Simulation summary

Task: estimate the HSE06@PBE result for rosiaite-type CaO6Sb2 (+1.5% [1-100] uniaxial strain).
Answer: calculated energy band gap 4.54 eV
In experiments on unstrained CaO6Sb2 (layered structure, P-31m), the band gap is 3.6 eV.

Task: estimate the DFT (PBE) result for As3Ca4Cd4Cl4P in P-6m2, hexagonal (remark: doubtful: the gap is so narrow that the bands may be crossed or inverted).
Answer: calculated energy band gap 0.04 eV

Task: estimate the MS2 result for CrHfN2 in P-6, hexagonal (with the lattice vectors of HfMoN2) (remark: doubtful).
Answer: calculated energy band gap 0.18 eV

Task: estimate the HSE06@PBE result for SnSi3O8 in C2/m.
Answer: calculated energy band gap 5.37 eV

Q: What does DFT (PBE) give for AlGaLa2O6 in P4/mmm, tetragonal?
A: The calculated energy band gap is 3.48 eV.

Task: estimate the r²SCAN+D3(BJ) result for Al4PAs3 in Pmm2.
Answer: calculated energy band gap 1.66 eV

Q: What does r²SCAN0 give for cubic CsCdCl3 in Pm-3m?
A: The calculated energy band gap is 4.29 eV.
When CsCdCl3 (P63/mmc) is measured, the optical gap is 4.75 eV (optical absorption).

Task: estimate the HSEsol result for ordered Sc0.6In0.4N in R-3m, rhombohedral.
Answer: calculated energy band gap 2.28 eV

Task: estimate the HSE06@PBE result for a freestanding sheet of Cl2N2SnZr (in-plane strain: +1%, biaxial).
Answer: calculated energy band gap 2.62 eV

Q: What does HSE06@PBE give for AsBrZn2 in P2, monoclinic ((001)-plane biaxial strain: -1.6%)?
A: The calculated energy band gap is 0.94 eV.

Task: estimate the PW91 result for InSSeTl in P4/mmm, tetragonal ((100)-plane biaxial strain: +1.2%).
Answer: calculated energy band gap 0.00 eV

Q: What does r²SCAN+D3(BJ) give for γ-GaSe in R3m (+1% biaxial strain in the (0001) plane)?
A: The calculated energy band gap is 1.18 eV.
As measured, unstrained GaSe (R3m) has a band gap of 2.0 eV.

Q: What does r²SCAN+rVV10 give for Nb2O6PbSr in P4/mmm, tetragonal (+2% [001] uniaxial strain)?
A: The calculated energy band gap is 0.00 eV.

Q: What does r2SCAN meta-GGA give for C3GeSi3Sn in Cm, monoclinic (+3% [100] uniaxial strain)?
A: The calculated energy band gap is 0.40 eV.

Task: estimate the DFT (PBEsol) result for Ru2TaTi in P4/mmm, tetragonal ((001)-plane biaxial strain: +1%).
Answer: calculated energy band gap 0.00 eV

Q: What does B3LYP give for CuPt-ordered In0.5Ga0.5Sb (at a pressure of 2 GPa)?
A: The calculated energy band gap is 0.55 eV.
Experimentally, In0.5Ga0.5Sb (alloy, F-43m) at ambient pressure has a band gap of 0.43 eV.

Q: What does DFT-LDA give for MoSe2Te2Ti in P-6m2, hexagonal ((0001)-plane biaxial strain: +0.8%)?
A: The calculated energy band gap is 0.00 eV.

Task: estimate the r2SCAN meta-GGA result for AlGaO6Sc2 in R3, rhombohedral.
Answer: calculated energy band gap 5.03 eV

Q: What does GW (G₀W₀@PBEsol) give for Al2As2InP in I-4m2, tetragonal (at a pressure of 1 GPa)?
A: The calculated energy band gap is 1.87 eV.

Task: estimate the PBEsol+D3 result for BiSbSTe2 in Pm (+2.25% biaxial strain in the (001) plane) (remark: doubtful: the gap is so narrow that the bands may be crossed or inverted).
Answer: calculated energy band gap 0.04 eV

Q: What does GW (G₀W₀@LDA) give for ordered Sn0.5Si0.5O2 in Cmmm, orthorhombic?
A: The calculated energy band gap is 4.28 eV.

Task: estimate the HSE06 hybrid DFT result for LiO3Ta in P4/mbm, tetragonal.
Answer: calculated energy band gap 3.91 eV
Experiment gives LiO3Ta (R3c) a band gap of 4.7 eV.

Q: What does DFT (PBEsol) give for CN6Ti7 in R-3m, rhombohedral (-1.2% [1-100] uniaxial strain)?
A: The calculated energy band gap is 0.00 eV.

Task: estimate the HSE06@PBE result for GeO8SiSn2 in Cmm2, orthorhombic ((001)-plane biaxial strain: +2%).
Answer: calculated energy band gap 2.79 eV